KSbSn (#186) / r2SCAN+rVV10 / calculated direct band gap 0.63 eV
Mo$_2$Ta(10-12) slab (#164) / r2SCAN / electron work function 3.99 eV
BiSe$_3$Si (#148) / r2SCAN+rVV10 / B$_0$ 28 GPa
Sb4TeSe5 (P21/m) / Meep, on r2SCAN+rVV10 with the gap of HSE06 / wire-grid polarizer extinction ratio at 365 nm 42.3 dB / transmittance of the wire-grid polariser at a wavelength of 365 nm 63 %
B$_3$NSc$_3$(201) slab (#12) / PBEsol / electron work function 3.39 eV
BrGe$_2$ (#164) / HSE06 / calculated direct band gap 0.72 eV
GaGeLi$_2$NO$_3$ (#31) / an optimally tuned hybrid with spin-orbit coupling / calculated bandgap energy 4.37 eV
CsRb2VTe4 (Cmc21) / Boltzmann equation in r2SCAN+rVV10 / coherence fraction κ$_C$/(κ$_P$ + κ$_C$) at 300 K in vdW-corrected r2SCAN 32 % / ratio of largest to smallest principal lattice thermal conductivity at 300 K from the phonon Boltzmann equation at the r²SCAN level 1.30 / smallest eigenvalue of the κ$_L$ tensor at 300 K (r2SCAN-BTE) 0.30 W m-1 K-1 / mean relative phonon linewidth at 300 K (dispersion-corrected r2SCAN) 5.1 % / orientation-averaged phonon thermal conductivity at 300 K from r²SCAN Boltzmann transport calculations 0.33 W m-1 K-1
Hf$_3$ORh(150) slab (#63) / PBEsol / γ$_{surf}$ 1.92 J/m²
zinc-blende HgS / r2SCAN's bands fitted to HSE06's (with spin-orbit coupling) / signed HSE06+SOC energy gap of the underlying bands (negative = overlap) 0.37 eV
AlCd$_2$NaTe$_4$ (#121), gap: HSE06, wavelength: 248, period: 100, width: 30, height: 150 / Meep, on r2SCAN with the gap of HSE06 / wire-grid polarizer extinction ratio at 248 nm 48.1 dB / transmittance of the wire-grid polariser at a wavelength of 248 nm 41 %
ordered GeTe$_{0.75}$S$_{0.25}$ (#166) / HSE06 / calculated bandgap energy 0.37 eV
ordered Sr$_{0.5}$Ca$_{0.5}$NiH$_3$ (#38) / r2SCAN / V/N 10.9 Å^3/atom
BeLa$_2$O$_4$ (#62) / r2SCAN, of the electrons alone, at long wavelengths / optical birefringence 0.012 / refractive index (RI) 1.933
1T'-TaTe$_2$ (#12) / r2SCAN+rVV10 / V/N 26.7 Å^3/atom; vs experiment: volume 26.32 Å³/atom (diffraction)
BHO$_2$ (#1) / r2SCAN, of the electrons alone, at long wavelengths / optical birefringence 0.075 / refractive index (RI) 1.650; vs experiment: BHO2 (metaborite, cubic, P-43n): refractive index 1.618 (at 589 nm)
VSiB (Cmcm) / PBEsol / calculated density 5.04 g/cm³ / energy relative to competing phases 21 meV atom⁻¹ / DOS(E$_F$) 0.21 per eV per atom
LiN$_3$Ti$_2$(131) slab (#12) / r2SCAN / ionization potential 4.69 eV
YCuAsO (P4/nmm) / r2SCAN / magnetic moment per atom 0.00 μB/atom
BeGa$_4$S$_7$ (#5) / a fit to the RPA's screening (on r2SCAN's bands) / inverse screening length μ 1.27 Å⁻¹
As$_2$NiO$_4$ (#135) / r2SCAN+U / calculated density 4.70 g/cm³ / energy relative to competing phases -39 meV atom⁻¹
Nb3P (I-4) / r2SCAN / B$_0$ 205 GPa
Cs$_2$NaNi$_3$RhTe$_6$ (#166), temperature: 300, bands: hse06, carriers: holes, doping: 19 / AMSET without the carriers' screening of phonons (r2SCAN's bands fitted to HSE06's, with spin-orbit coupling) / S (AMSET, p = 10¹⁹ cm⁻³, T = 300 K) 499 μV K⁻¹ / maximum p-type power factor at 300 K from AMSET 31.9 μW/(cm K²) / maximum p-type power factor along the best axis at 300 K from AMSET 43.4 μW/(cm K²) / thermoelectric power factor (PF) anisotropy ratio, best/worst axis, with hole doping optimized for the best axis (AMSET, T = 300 K) 4.7 / maximum p-type thermoelectric figure of merit at 300 K (assumed κ$_L$) 0.66
GaSbTe$_3$Zn$_3$ (#25) / HSE06 / calculated direct band gap 1.70 eV / calculated E$_g$^SOC 1.35 eV
Te3Se (P3121), wavelength: 940, thickness: 600, diameter: 5, bias: 1.2, gap: HSE06, bands: hse06 / a photodiode's simulation (drift-diffusion, with HSE06's gap and carriers and r2SCAN+rVV10's spectrum) / photodiode cut-off frequency 62.04 GHz / photodiode quantum efficiency (QE) at 940 nm 100 % / efficiency-bandwidth product 62.03 GHz / saturation photocurrent density 19598.1 A/cm²
Fe$_2$O$_5$Ti (#36) / r2SCAN+U / frequency of the lowest-lying optic mode at the zone centre 124 cm⁻¹
Ti2O3 (Pca21) / r2SCAN+U / calculated density 4.49 g/cm³; vs experiment: Ti2O3 (R-3c): density 4.59 g/cm³
Si$_2$Te$_3$ (#15) / r2SCAN's bands fitted to HSE06's (with spin-orbit coupling) / HSE06+SOC band gap of the bands used 2.34 eV
Cd4Te3Se (P-43m), (331) surface / r2SCAN+rVV10 / γ$_{surf}$ 0.47 J/m²
Pb2FeMoO6 (C2/m, #12) / r2SCAN+U / calculated bandgap energy 0.66 eV
BeGeP$_4$SnZn (#82) / HSE06 / calculated direct band gap 1.93 eV
Mg$_5$RhY (#63), spin-orbit: if heavy / phonons alone in r2SCAN, at 300 K / r2SCAN electron-phonon resistivity at 300 K, SOC-corrected where applicable 17.87 uOhm cm / conduction-electron mean free path at 300 K calculated with r2SCAN plus any correction for spin-orbit interaction 11.5 nm